Relaxed structures from a DFT study of interstitial Cl in ZrO2 (Pca21)

They can include metastable forms and reference structures, such as a clean host or a free molecule. Learned potentials proposed many of the starting structures, and made any amorphous part.

A periodic cell (ClO64Zr32, charge -5), relaxed in r2SCAN with forces of up to 0.19 eV/Å left:
97
Lattice="10.5722 0 0 5.2861 -10.1442 0 5.2861 0 -10.1948" pbc="T T T"
Zr 13.275 -6.418 -10.177
O 14.64 -9.901 -8.991
O 19.933 -9.929 -9.028
O 17.234 -5.256 -8.974
O 12.08 -5.084 -9.006
O 14.636 -4.903 -8.954
O 11.552 -7.634 -8.937
O 9.189 -4.508 -8.886
O 12.009 -0.213 -8.926
O 6.649 -0.128 -8.926
O 8.603 -7.127 -8.483
O 13.992 -2.24 -8.51
O 5.972 -2.869 -8.384
O 11.283 -2.83 -8.383
O 16.566 -7.99 -8.319
O 13.958 -7.249 -8.314
O 8.539 -2.045 -8.315
Zr 10.408 -6.095 -8.019
Zr 18.339 -8.958 -7.707
Zr 13.024 -8.949 -7.687
Zr 15.731 -6.237 -7.719
Zr 13.095 -3.845 -7.71
Zr 10.386 -1.162 -7.702
Zr 7.708 -3.872 -7.642
Zr 5.117 -1.149 -7.628
Cl 10.096 -8.274 -6.839
O 14.059 -0.299 -6.648
O 11.818 -5.268 -6.495
O 14.4 -9.926 -6.426
O 6.538 -5.278 -6.419
O 9.187 -5.026 -6.395
O 14.477 -4.857 -6.44
O 11.653 -0.144 -6.392
O 6.54 -0.253 -6.292
O 12.617 -7.891 -5.969
O 12.498 -2.928 -5.874
O 9.861 -2.24 -5.86
O 7.375 -8 -5.787
O 15.243 -7.203 -5.832
O 7.256 -2.923 -5.778
O 4.619 -2.252 -5.811
Zr 15.991 -8.947 -5.151
Zr 13.388 -6.216 -5.201
Zr 10.722 -3.996 -5.184
Zr 5.485 -3.924 -5.128
Zr 13.316 -1.268 -5.095
Zr 8.106 -1.164 -5.113
Zr 8.212 -6.305 -5.01
Zr 11.09 -8.868 -4.696
O 10.219 -6.926 -4.633
O 9.34 -9.992 -3.921
O 14.678 -9.999 -3.893
O 6.736 -5.314 -3.891
O 12.026 -5.237 -3.879
O 14.641 -4.88 -3.9
O 11.971 -0.239 -3.873
O 9.296 -4.741 -3.803
O 6.722 -0.403 -3.676
O 5.982 -8.02 -3.352
O 13.892 -7.203 -3.389
O 11.316 -2.891 -3.37
O 3.366 -2.232 -3.28
O 8.638 -2.208 -3.277
O 5.961 -2.988 -3.244
O 8.448 -7.18 -3.032
Zr 5.126 -6.294 -2.671
Zr 7.792 -9.041 -2.645
O 11.151 -8.2 -2.641
Zr 10.339 -6.295 -2.584
Zr 7.76 -3.917 -2.558
Zr 13.043 -3.92 -2.589
Zr 5.125 -1.205 -2.564
Zr 10.401 -1.247 -2.622
Zr 13.111 -8.906 -2.507
O 14.479 -10.09 -1.35
O 11.778 -5.263 -1.356
O 3.916 -4.858 -1.377
O 9.179 -9.969 -1.33
O 6.51 -5.377 -1.344
O 9.119 -4.941 -1.282
O 1.257 -0.28 -1.333
O 6.539 -0.267 -1.22
O 4.508 -7.451 -1.048
O 7.273 -8.096 -0.882
O 7.215 -2.922 -0.762
O 9.871 -2.274 -0.811
O 1.934 -2.912 -0.738
O 4.54 -2.187 -0.718
O 9.839 -7.217 -0.571
O 12.594 -7.995 -0.539
Zr 5.475 -8.996 -0.154
Zr 10.798 -8.937 -0.09
Zr 5.439 -3.983 -0.067
Zr 8.097 -1.209 -0.061
Zr 13.501 -6.204 -0.033
Zr 10.704 -3.959 -0.048
Zr 2.829 -1.21 -0.017

A periodic cell (ClO64Zr32, charge -5, atomic moments summing to 1.5 μB), relaxed in r2SCAN with forces of up to 0.18 eV/Å left:
97
Lattice="10.5722 0 0 5.2861 -10.1442 0 5.2861 0 -10.1948" pbc="T T T"
Zr 16.087 -3.878 -10.187
Zr 8.093 -1.143 -10.153
Cl 13.7 -8.271 -9.367
O 9.725 -0.292 -9.168
O 11.954 -5.296 -9.034
O 17.246 -5.28 -8.955
O 9.298 -4.848 -8.98
O 19.951 -9.942 -8.942
O 14.597 -5.033 -8.932
O 12.133 -0.151 -8.931
O 6.677 -0.26 -8.82
O 11.168 -7.929 -8.408
O 8.544 -7.197 -8.364
O 11.292 -2.937 -8.415
O 13.925 -2.251 -8.391
O 16.417 -7.999 -8.323
O 5.955 -2.932 -8.314
O 8.601 -2.25 -8.336
Zr 10.391 -6.202 -7.754
Zr 18.376 -8.952 -7.693
Zr 13.06 -4.008 -7.727
Zr 7.732 -3.92 -7.675
Zr 5.109 -1.184 -7.656
Zr 10.474 -1.277 -7.631
Zr 15.593 -6.303 -7.549
Zr 12.71 -8.832 -7.218
O 13.587 -6.913 -7.165
O 14.415 -9.974 -6.461
O 9.114 -9.979 -6.407
O 6.487 -5.306 -6.423
O 11.758 -5.235 -6.423
O 9.148 -4.878 -6.433
O 11.819 -0.236 -6.411
O 14.492 -4.729 -6.336
O 6.442 -0.305 -6.222
O 7.235 -8 -5.907
O 9.915 -7.227 -5.948
O 12.471 -2.887 -5.912
O 7.241 -2.958 -5.794
O 4.589 -2.2 -5.813
O 9.851 -2.21 -5.802
O 15.343 -7.176 -5.569
Zr 16.011 -9.033 -5.186
O 12.581 -8.163 -5.199
Zr 8.093 -6.291 -5.21
Zr 13.39 -1.251 -5.161
Zr 13.458 -6.282 -5.115
Zr 5.454 -3.926 -5.089
Zr 10.746 -3.915 -5.126
Zr 8.076 -1.208 -5.095
Zr 10.624 -8.883 -4.963
O 9.318 -10.106 -3.863
O 14.614 -9.974 -3.874
O 6.715 -5.384 -3.883
O 12.009 -5.263 -3.898
O 9.305 -4.869 -3.921
O 11.963 -0.282 -3.876
O 14.669 -4.95 -3.812
O 6.679 -0.267 -3.757
O 8.755 -7.496 -3.628
O 16.542 -8.094 -3.437
O 6.002 -2.93 -3.3
O 11.28 -2.917 -3.278
O 3.348 -2.28 -3.347
O 8.67 -2.194 -3.272
O 11.197 -8.017 -3.063
O 13.952 -7.235 -3.108
Zr 7.737 -9.007 -2.678
Zr 13.009 -8.957 -2.606
Zr 10.283 -6.205 -2.564
Zr 7.782 -3.987 -2.605
Zr 13.083 -3.962 -2.583
Zr 5.123 -1.231 -2.577
Zr 10.391 -1.21 -2.556
Zr 5.231 -6.444 -2.491
O 9.15 -9.92 -1.357
O 6.433 -5.093 -1.352
O 14.434 -9.922 -1.325
O 6.96 -7.651 -1.276
O 11.843 -5.27 -1.321
O 3.87 -4.906 -1.298
O 1.286 -0.166 -1.286
O 6.498 -0.223 -1.266
O 9.319 -4.514 -1.232
O 9.908 -7.135 -0.824
O 4.514 -2.242 -0.84
O 12.521 -8.006 -0.655
O 1.957 -2.881 -0.723
O 7.219 -2.837 -0.732
O 9.961 -2.055 -0.659
O 4.557 -7.234 -0.611
Zr 8.102 -6.101 -0.364
Zr 13.344 -6.242 -0.058
Zr 5.409 -3.856 -0.057
Zr 5.496 -8.969 -0.017
Zr 10.741 -8.965 -0.045
Zr 8.118 -1.173 -0.039

A periodic cell (ClO64Zr32, charge -4, atomic moments summing to 0.7 μB), relaxed in r2SCAN with forces of up to 0.18 eV/Å left:
97
Lattice="10.5722 0 0 5.2861 -10.1442 0 5.2861 0 -10.1948" pbc="T T T"
O 14.63 -9.912 -8.971
O 19.934 -9.936 -9.006
O 17.237 -5.265 -8.979
O 12.068 -5.117 -9.022
O 14.632 -4.915 -8.968
O 11.51 -7.71 -8.86
O 9.186 -4.529 -8.903
O 11.999 -0.235 -8.921
O 6.658 -0.149 -8.921
O 8.593 -7.147 -8.488
O 13.993 -2.255 -8.511
O 5.972 -2.881 -8.38
O 11.278 -2.852 -8.39
O 16.549 -8.007 -8.317
O 13.939 -7.255 -8.329
O 8.546 -2.065 -8.322
Zr 10.398 -6.118 -8.022
Zr 13.026 -8.96 -7.688
Zr 18.32 -8.977 -7.7
Zr 15.729 -6.245 -7.727
Zr 7.711 -3.884 -7.651
Zr 13.083 -3.858 -7.727
Zr 10.383 -1.183 -7.689
Zr 5.114 -1.159 -7.619
Cl 10.022 -8.255 -6.78
O 14.05 -0.31 -6.636
O 11.825 -5.282 -6.506
O 14.483 -4.847 -6.456
O 14.384 -9.946 -6.404
O 6.535 -5.277 -6.428
O 9.187 -5.036 -6.403
O 11.641 -0.144 -6.387
O 6.52 -0.243 -6.29
O 12.614 -7.917 -5.911
O 15.228 -7.202 -5.856
O 12.499 -2.931 -5.888
O 9.86 -2.248 -5.856
O 7.347 -7.991 -5.785
O 7.26 -2.921 -5.786
O 4.62 -2.249 -5.801
Zr 13.393 -6.19 -5.231
Zr 10.727 -4.002 -5.191
Zr 15.987 -8.939 -5.15
Zr 5.486 -3.921 -5.149
Zr 13.314 -1.281 -5.084
Zr 8.102 -1.182 -5.111
Zr 8.204 -6.307 -5.013
Zr 11.091 -8.832 -4.682
O 10.225 -6.899 -4.622
O 9.389 -9.967 -3.91
O 14.688 -9.978 -3.869
O 6.737 -5.296 -3.899
O 12.041 -5.223 -3.891
O 14.649 -4.872 -3.909
O 11.99 -0.22 -3.865
O 9.299 -4.725 -3.806
O 6.783 -0.297 -3.686
O 13.886 -7.221 -3.451
O 5.995 -7.991 -3.367
O 11.329 -2.873 -3.387
O 5.983 -2.944 -3.267
O 3.379 -2.207 -3.26
O 8.636 -2.192 -3.28
O 8.462 -7.177 -3.028
O 11.243 -8.143 -2.678
Zr 5.123 -6.284 -2.69
Zr 7.784 -9.025 -2.629
Zr 10.352 -6.274 -2.588
Zr 7.765 -3.91 -2.57
Zr 13.047 -3.906 -2.59
Zr 5.152 -1.199 -2.555
Zr 10.408 -1.242 -2.62
Zr 13.197 -8.85 -2.405
O 6.505 -5.378 -1.363
O 11.784 -5.251 -1.362
O 3.918 -4.874 -1.39
O 14.468 -10.113 -1.317
O 9.173 -9.971 -1.325
O 9.115 -4.944 -1.285
O 1.245 -0.262 -1.321
O 6.533 -0.255 -1.221
O 14.996 -7.53 -1.143
O 7.243 -8.067 -0.867
O 7.209 -2.929 -0.769
O 9.868 -2.285 -0.82
O 1.935 -2.907 -0.743
O 4.548 -2.191 -0.728
O 9.853 -7.232 -0.595
O 12.584 -8.018 -0.51
Zr 5.471 -8.993 -0.123
Zr 10.778 -8.955 -0.062
Zr 5.435 -3.993 -0.078
Zr 8.021 -6.386 -0.02
Zr 13.503 -6.206 -0.026
Zr 10.71 -3.952 -0.042
Zr 2.825 -1.214 -0.016
Zr 8.089 -1.232 -0.044

A periodic cell (ClO64Zr32, charge -4, atomic moments summing to 0.7 μB), relaxed in r2SCAN with forces of up to 0.26 eV/Å left:
97
Lattice="10.5722 0 0 5.2861 -10.1442 0 5.2861 0 -10.1948" pbc="T T T"
Zr 13.319 -6.214 -10.17
Zr 10.697 -3.895 -10.182
O 14.547 -9.966 -9.011
O 6.663 -0.214 -9.009
O 11.983 -0.197 -8.993
O 19.897 -9.943 -8.939
O 11.944 -5.292 -8.901
O 17.259 -5.302 -8.949
O 9.325 -4.912 -8.883
O 14.62 -4.871 -8.802
O 8.603 -7.295 -8.454
O 8.605 -2.243 -8.5
O 11.255 -7.96 -8.433
O 16.563 -7.984 -8.399
O 6.005 -2.953 -8.381
O 11.236 -2.924 -8.357
O 13.853 -7.245 -8.32
O 13.862 -2.186 -8.301
Zr 5.087 -1.261 -7.756
Zr 10.407 -1.157 -7.826
Zr 13.032 -8.998 -7.749
Zr 18.323 -8.993 -7.728
Zr 15.653 -6.316 -7.657
Zr 7.748 -3.935 -7.665
Zr 10.39 -6.28 -7.632
Zr 13.037 -3.935 -7.64
O 14.436 -9.962 -6.454
O 6.5 -0.225 -6.495
O 11.776 -0.216 -6.458
O 9.144 -9.999 -6.429
O 6.45 -5.31 -6.383
O 11.686 -5.221 -6.389
O 9.049 -4.945 -6.286
O 14.366 -4.946 -6.289
O 9.888 -2.176 -6.156
O 12.5 -7.962 -6.018
O 7.158 -2.876 -5.973
O 17.78 -8.011 -5.907
O 9.819 -7.36 -5.926
O 12.526 -2.844 -5.899
O 4.603 -2.241 -5.878
O 15.174 -7.334 -5.84
Zr 10.786 -9.024 -5.247
Zr 10.778 -3.678 -5.153
Zr 8.169 -1.277 -5.223
Zr 13.419 -1.188 -5.156
Zr 16.025 -9.049 -5.138
Zr 8.039 -6.398 -5.09
Zr 5.485 -3.923 -5.098
Zr 13.377 -6.392 -5.03
O 8.975 -2.726 -4.033
O 14.664 -10.105 -3.882
O 9.433 -9.987 -3.897
O 12.283 -5.103 -3.945
O 6.723 -0.28 -3.942
O 12.081 -0.155 -3.936
O 6.869 -5.221 -3.833
O 14.815 -4.958 -3.774
O 11.626 -7.897 -3.694
Cl 9.681 -5.136 -3.551
O 6.104 -7.919 -3.404
O 11.476 -2.774 -3.417
O 3.465 -2.222 -3.377
O 8.778 -7.461 -3.312
O 14.067 -7.386 -3.285
O 6.065 -2.853 -3.305
Zr 13.086 -9.161 -2.627
Zr 7.791 -9.036 -2.611
Zr 13.14 -3.887 -2.611
Zr 5.166 -1.152 -2.604
Zr 5.233 -6.29 -2.548
Zr 7.836 -3.639 -2.406
Zr 10.287 -1.392 -2.44
Zr 10.767 -6.893 -2.188
O 8.274 -1.605 -2.12
O 1.2 -0.217 -1.357
O 9.089 -10.057 -1.316
O 11.84 -5.276 -1.315
O 6.499 -5.213 -1.282
O 3.876 -4.875 -1.267
O 6.506 -0.225 -1.275
O 14.513 -9.726 -1.235
O 12.418 -7.836 -0.967
O 9.048 -4.761 -1.032
O 7.215 -7.936 -0.819
O 12.466 -2.909 -0.83
O 4.561 -2.22 -0.788
O 4.619 -7.19 -0.706
O 7.168 -2.955 -0.463
O 9.819 -7.163 -0.392
O 10.027 -2.035 -0.344
Zr 5.463 -8.967 -0.064
Zr 10.69 -9.007 -0.089
Zr 13.388 -6.238 -0.055
Zr 2.737 -1.241 -0.084
Zr 8.127 -1.175 -0.06
Zr 10.712 -3.945 -0.027

A periodic cell (ClO64Zr32, charge -4, atomic moments summing to 0.8 μB), relaxed in r2SCAN with forces of up to 0.14 eV/Å left:
97
Lattice="10.5722 0 0 5.2861 -10.1442 0 5.2861 0 -10.1948" pbc="T T T"
Zr 15.976 -8.992 -10.185
Zr 13.333 -6.267 -10.15
Zr 10.821 -3.894 -10.119
Zr 15.953 -3.875 -10.141
O 19.878 -9.935 -8.975
O 6.686 -0.219 -8.96
O 14.588 -9.966 -8.901
O 12.011 -5.251 -8.853
O 14.626 -4.882 -8.859
O 11.957 -0.215 -8.93
O 17.265 -5.267 -8.85
O 9.361 -4.864 -8.828
O 13.887 -2.182 -8.622
O 11.24 -7.96 -8.401
O 16.52 -7.98 -8.354
O 13.89 -7.291 -8.367
O 6.004 -2.861 -8.387
O 8.641 -7.263 -8.309
O 8.598 -2.182 -8.281
O 11.312 -2.881 -8.202
Zr 5.061 -1.194 -7.754
Zr 13.012 -8.992 -7.688
Zr 18.271 -8.93 -7.682
Zr 10.399 -6.259 -7.601
Zr 15.695 -6.244 -7.638
Zr 7.72 -3.919 -7.617
Zr 10.383 -1.182 -7.627
Zr 13.155 -3.74 -7.493
O 14.764 -2.618 -6.49
O 9.162 -9.969 -6.429
O 14.371 -9.963 -6.365
O 6.458 -0.228 -6.401
O 11.759 -0.167 -6.386
O 6.44 -5.217 -6.343
O 11.754 -5.199 -6.341
O 14.375 -5.022 -6.345
O 9.089 -4.906 -6.319
O 15.145 -7.326 -5.957
O 12.417 -7.955 -5.912
O 7.205 -7.953 -5.819
O 9.815 -2.223 -5.786
O 9.846 -7.27 -5.741
O 7.122 -2.873 -5.749
O 12.457 -2.84 -5.619
Zr 13.352 -6.314 -5.159
Zr 10.732 -8.995 -5.084
Zr 7.989 -6.23 -5.077
Zr 8.064 -1.164 -5.075
Zr 13.472 -1.116 -5.146
Zr 15.951 -8.925 -5.025
Zr 10.694 -3.91 -5.039
Zr 5.326 -3.695 -4.991
O 4.884 -1.665 -4.574
O 14.725 -10.13 -3.875
O 12.011 -0.195 -3.874
O 9.255 -9.747 -3.787
O 11.859 -5.512 -3.832
O 6.595 -5.235 -3.833
O 9.244 -4.887 -3.809
O 14.499 -4.891 -3.815
O 6.802 -0.056 -3.797
O 14.139 -7.555 -3.679
O 6.007 -7.974 -3.233
O 11.25 -7.985 -3.167
O 8.534 -7.198 -3.208
O 11.133 -3.087 -3.157
O 8.531 -2.215 -3.236
O 5.897 -3.028 -2.943
Cl 2.995 -2.088 -2.759
Zr 10.415 -1.271 -2.594
Zr 5.265 -1.097 -2.573
Zr 7.733 -8.961 -2.536
Zr 10.292 -6.278 -2.536
Zr 4.966 -6.234 -2.5
Zr 7.708 -3.957 -2.52
Zr 13.076 -8.72 -2.402
Zr 12.93 -4.397 -2.329
O 9.194 -9.966 -1.268
O 14.478 -9.966 -1.348
O 1.229 -0.246 -1.298
O 6.56 -0.157 -1.285
O 6.549 -5.358 -1.226
O 9.104 -4.892 -1.224
O 11.584 -5.433 -1.094
O 4.095 -4.736 -1.147
O 4.523 -7.363 -0.783
O 9.883 -2.175 -0.754
O 7.211 -8.012 -0.664
O 9.786 -7.32 -0.697
O 7.255 -2.912 -0.684
O 12.495 -8.035 -0.544
O 1.944 -3.074 -0.507
O 4.701 -2.083 -0.473
Zr 8.078 -1.15 -0.104
Zr 5.452 -9.007 -0.049
Zr 13.393 -6.193 -0.048
Zr 2.84 -1.289 -0.003

A periodic cell (ClO128Zr64, charge -4, atomic moments summing to 0.7 μB), relaxed in r2SCAN:
193
Lattice="0 10.1442 10.1948 0 10.1442 -10.1948 -10.5722 10.1442 0" pbc="T T T"
O -1.192 10.357 -8.99
O -3.928 15.036 -8.946
O -6.532 15.441 -8.93
O -9.173 20.145 -8.891
O -1.958 13.11 -8.53
O -7.236 18.126 -8.363
Zr -5.427 14.069 -7.68
Zr -8.102 16.414 -7.657
Zr -0.172 8.984 -7.591
Zr -2.808 11.34 -7.649
Cl -0.516 12.055 -6.791
O -1.787 9.868 -6.6
O -4.076 15.044 -6.37
O -1.403 15.249 -6.365
O -6.7 15.415 -6.381
O -9.309 20.061 -6.273
O -8.536 22.531 -5.856
O -0.663 7.914 -5.766
O -5.943 13.051 -5.839
O -8.595 17.378 -5.801
O -3.352 17.402 -5.761
O -5.984 18.108 -5.834
O -3.232 12.334 -5.73
Zr -5.147 11.364 -5.078
Zr -7.753 14.025 -5.142
Zr -10.387 16.385 -5.111
Zr -5.126 16.394 -5.101
Zr -7.75 19.106 -5.093
Zr -2.535 8.906 -5.045
Zr -2.398 14.027 -4.943
Zr -10.107 21.596 -4.654
O -0.409 13.362 -4.562
O -1.222 5.25 -3.876
O -1.225 10.346 -3.858
O -9.113 15.011 -3.857
O -3.879 9.955 -3.812
O -6.495 10.302 -3.85
O -3.875 15.017 -3.825
O -6.493 15.385 -3.819
O -1.295 15.585 -3.776
O -3.832 20.13 -3.816
O -6.469 20.458 -3.826
O -9.118 25.207 -3.824
O -9.101 19.98 -3.676
O -7.179 12.986 -3.359
O -4.579 17.397 -3.27
O -7.188 18.06 -3.279
O -1.913 7.935 -3.242
O -4.611 12.298 -3.218
O -9.873 17.35 -3.237
O -1.973 18.159 -3.243
O -7.254 23.224 -3.24
O -2.152 13.173 -2.88
Zr -0.147 3.864 -2.634
Zr -2.802 6.232 -2.572
Zr -5.445 8.956 -2.559
Zr -8.074 11.302 -2.642
Zr -5.426 19.105 -2.552
O -9.948 22.262 -2.622
Zr -0.157 8.934 -2.524
Zr -2.813 11.304 -2.516
Zr -5.466 14.025 -2.534
Zr -0.218 14.019 -2.549
Zr -8.082 16.373 -2.543
Zr -2.815 16.424 -2.545
Zr -8.026 21.485 -2.447
O -1.374 5.293 -1.355
O -4.059 9.946 -1.278
O -6.71 10.321 -1.297
O -1.407 10.338 -1.274
O -9.347 14.944 -1.32
O -4.081 15.023 -1.276
O -6.743 15.346 -1.256
O -1.412 15.417 -1.267
O -4.054 20.098 -1.269
O -6.649 20.431 -1.253
O -9.337 25.153 -1.281
O -9.309 20.028 -1.206
O -0.783 2.713 -1.024
O -8.606 12.313 -0.945
O -0.69 18.071 -0.769
O -3.36 22.499 -0.758
O -3.362 7.273 -0.74
O -6.004 7.966 -0.721
O -0.728 7.963 -0.703
O -6.012 13.013 -0.702
O -8.626 17.378 -0.744
O -3.359 17.398 -0.713
O -5.997 18.061 -0.737
O -5.98 23.175 -0.738
O -8.626 27.539 -0.702
O -3.351 12.267 -0.621
O -0.673 13.101 -0.545
O -8.507 22.403 -0.497
Zr -10.39 11.335 -0.101
Zr -2.369 3.949 -0.028
Zr -5.11 6.25 -0.02
Zr -2.453 8.942 0.019
Zr -7.776 8.97 -0.005
Zr -5.134 11.312 -0.007
Zr -7.854 13.915 0.047
Zr -2.474 14.011 -0.031
Zr -10.412 16.321 -0.038
Zr -5.148 16.371 -0.002
Zr -7.778 19.079 -0.009
Zr -2.45 19.096 -0.018
Zr -10.37 21.481 -0.047
Zr -5.083 21.483 -0.01
Zr -7.756 24.199 0.005
Zr -10.418 26.538 -0.01
O -9.058 15.198 1.227
O -1.389 5.622 1.318
O -3.899 9.957 1.267
O -6.538 10.345 1.268
O -1.211 10.379 1.253
O -9.574 12.624 1.325
O -3.851 15.023 1.259
O -6.481 15.386 1.29
O -1.222 15.393 1.253
O -9.146 20.095 1.285
O -3.839 20.086 1.278
O -6.49 20.496 1.273
O -9.153 25.178 1.267
O -1.874 18.03 1.721
O -4.596 7.277 1.821
O -4.59 12.312 1.841
O -9.858 17.446 1.843
O -4.579 17.41 1.82
O -7.21 18.127 1.825
O -4.57 22.475 1.846
O -9.867 27.557 1.842
O -2.016 8.083 1.915
O -7.158 13.011 1.869
O -1.98 13.058 1.876
O -9.883 22.455 1.867
O -7.209 23.218 1.862
Zr -0.173 4.061 2.192
Zr -5.453 8.981 2.537
Zr -0.178 8.953 2.529
Zr -2.804 11.317 2.519
Zr -5.42 14.028 2.538
Zr -0.168 14.025 2.507
Zr -2.788 16.404 2.492
Zr -5.439 19.136 2.537
Zr -8.09 21.478 2.501
Zr -2.855 6.258 2.584
Zr -8.127 11.343 2.563
Zr -8.066 16.442 2.554
O -4.061 9.948 3.825
O -1.426 10.34 3.818
O -6.69 10.361 3.813
O -9.321 15.022 3.751
O -4.044 15.035 3.798
O -6.673 15.433 3.82
O -1.41 15.418 3.784
O -9.364 20.088 3.811
O -4.209 20.195 3.836
O -6.768 20.477 3.816
O -9.343 25.161 3.795
O -3.345 12.325 4.348
O -0.691 13.042 4.343
O -3.359 17.404 4.32
O -8.607 22.471 4.343
O -0.714 7.909 4.386
O -5.941 13.076 4.422
O -8.641 17.391 4.389
O -5.997 18.097 4.358
Zr -2.473 14.039 5.027
Zr -10.406 21.471 5.04
Zr -2.468 8.973 5.095
Zr -5.107 11.338 5.095
Zr -7.752 14.085 5.071
Zr -10.415 16.311 5.057
Zr -5.113 16.393 5.06
Zr -7.778 19.092 5.064
O -1.183 10.343 6.343
O -3.856 15.031 6.332
O -9.147 20.074 6.34
O -6.485 15.434 6.37
O -1.949 13.026 6.803
O -9.827 22.476 6.808
O -4.588 12.335 6.926
O -9.857 17.396 6.914
O -4.552 17.434 6.868
O -7.215 18.102 6.925
Zr -0.17 8.938 7.601
Zr -5.441 14.042 7.627
Zr -8.094 16.405 7.64
Zr -2.761 11.379 7.667
O -1.432 10.262 8.87
O -4.064 15.072 8.872
O -6.691 15.415 8.915
O -9.341 20.065 8.9

A periodic cell (ClO64Zr32, charge -4, net moment 1 μB), relaxed in HSE06 with forces of up to 0.16 eV/Å left:
97
Lattice="10.5722 0 0 5.2861 -10.1442 0 5.2861 0 -10.1948" pbc="T T T"
O 19.948 -9.952 -9.008
O 14.647 -9.927 -8.971
O 17.241 -5.254 -8.981
O 12.069 -5.107 -9.018
O 14.639 -4.926 -8.964
O 11.518 -7.707 -8.858
O 9.187 -4.53 -8.885
O 12.015 -0.218 -8.922
O 6.677 -0.135 -8.919
O 8.614 -7.159 -8.496
O 13.995 -2.266 -8.517
O 5.981 -2.867 -8.393
O 11.285 -2.837 -8.4
O 16.567 -7.988 -8.33
O 13.948 -7.272 -8.338
O 8.556 -2.07 -8.333
Zr 10.4 -6.116 -8.025
Zr 13.034 -8.963 -7.673
Zr 18.322 -8.975 -7.691
Zr 15.725 -6.246 -7.721
Zr 7.708 -3.881 -7.65
Zr 13.075 -3.855 -7.715
Zr 10.385 -1.185 -7.685
Zr 5.113 -1.162 -7.614
Cl 10.024 -8.266 -6.787
O 14.048 -0.314 -6.639
O 11.818 -5.257 -6.501
O 14.378 -9.958 -6.404
O 6.511 -5.249 -6.436
O 9.179 -5.043 -6.393
O 14.464 -4.864 -6.45
O 11.632 -0.12 -6.398
O 6.521 -0.242 -6.293
O 12.606 -7.908 -5.917
O 15.221 -7.217 -5.867
O 12.493 -2.909 -5.893
O 9.853 -2.254 -5.867
O 7.351 -7.97 -5.8
O 7.253 -2.909 -5.799
O 4.616 -2.265 -5.82
Zr 13.394 -6.199 -5.218
Zr 10.73 -3.994 -5.182
Zr 15.996 -8.935 -5.144
Zr 5.488 -3.919 -5.14
Zr 13.329 -1.28 -5.08
Zr 8.102 -1.184 -5.105
Zr 8.215 -6.305 -4.999
Zr 11.085 -8.834 -4.682
O 10.225 -6.904 -4.612
O 9.397 -9.982 -3.898
O 14.703 -9.99 -3.873
O 6.751 -5.285 -3.896
O 12.055 -5.205 -3.9
O 14.668 -4.892 -3.906
O 12.007 -0.212 -3.868
O 9.308 -4.735 -3.794
O 6.789 -0.285 -3.685
O 5.998 -7.98 -3.378
O 13.892 -7.231 -3.446
O 11.332 -2.859 -3.392
O 5.993 -2.933 -3.278
O 3.389 -2.223 -3.272
O 8.643 -2.2 -3.293
O 8.463 -7.197 -3.037
O 11.252 -8.139 -2.687
Zr 5.123 -6.29 -2.675
Zr 7.78 -9.027 -2.615
Zr 10.338 -6.289 -2.584
Zr 7.765 -3.908 -2.562
Zr 13.04 -3.903 -2.583
Zr 10.401 -1.246 -2.612
Zr 5.154 -1.2 -2.548
Zr 13.188 -8.851 -2.404
O 6.495 -5.364 -1.364
O 11.755 -5.231 -1.372
O 3.901 -4.886 -1.387
O 14.451 -10.118 -1.318
O 9.16 -9.988 -1.323
O 9.098 -4.964 -1.283
O 1.227 -0.249 -1.317
O 6.525 -0.247 -1.214
O 14.999 -7.539 -1.139
O 7.229 -8.056 -0.876
O 1.925 -2.895 -0.754
O 7.197 -2.92 -0.78
O 9.855 -2.298 -0.831
O 4.538 -2.204 -0.74
O 9.835 -7.25 -0.605
O 12.579 -8.003 -0.528
Zr 5.475 -8.988 -0.107
Zr 10.788 -8.949 -0.057
Zr 5.427 -4 -0.07
Zr 8.015 -6.395 -0.004
Zr 13.515 -6.208 -0.012
Zr 10.705 -3.952 -0.038
Zr 2.831 -1.218 -0.012
Zr 8.087 -1.237 -0.037
